compound  symmetry  system  observed  method  result
alpha-Si3N4  P31c  S substituting for N (site 2 of 4), 1 in 16  undoped Si3N4 (P31c): optical gap 5.6 eV (powder, diffuse reflectance edge)  HSE06+D3(BJ)  calculated largest gap near E_F 4.240 eV; calculated energy of the lowest unoccupied state relative to the highest occupied state 0.000 eV; total spin moment per cell 1 μB; maximum spin magnetic moment on a single atom 0.041 μB
Ga4Se3S  P3m1  -  -  PBE+D3  calculated largest gap near E_F 0.896 eV; calculated energy of the lowest unoccupied state relative to the highest occupied state 0.896 eV
AlIn3N4  Pm  -  -  HSE06@PBE  calculated largest gap near E_F 1.208 eV; calculated energy of the lowest unoccupied state relative to the highest occupied state 1.208 eV
monoclinic zirconia  P2_1/c  -  band gap 5.5 eV  PBE0@PBE  calculated largest gap near E_F 6.291 eV; calculated energy of the lowest unoccupied state relative to the highest occupied state 6.291 eV